Calculated properties

When Ta2O5 (space group Cmmm) is calculated with r2SCAN, the volume is 14 Å³/atom. In experiments on Ta2O5 (Pmmm), the volume is 12.73 Å³/atom (diffraction).